| Crystal | Space group | Case | Functional | Remark | Result | expt. |
|---|---|---|---|---|---|---|
| ordered Hf₀.₂₅Zr₀.₅Ti₀.₂₅S₂ | P4̄m2 | - | PBEsol+U | - | mean electron mass 0.56 electron masses | - |
| double perovskite ScBa2TaO6 | Fm-3m | P4/mmm order with 100% unlike pairs | r2SCAN+rVV10 | doubtful: it includes the strain energy of another functional's geometry | energy relative to the Pmm2 order -64.19 meV/atom | - |
| MgRuSn₄ | I4/mcm | biaxial ε_∥ = +1.2%, (001) plane | PET-OMat-S (machine-learned potential) | - | volume 23 Å³ per atom | unstrained MgRuSn4 (I4/mcm): volume 21.21 Å³/atom (diffraction) |
| HfTiCSi | Pmn21 | - | DFT-PBEsol | - | volume 13 Å³ per atom | - |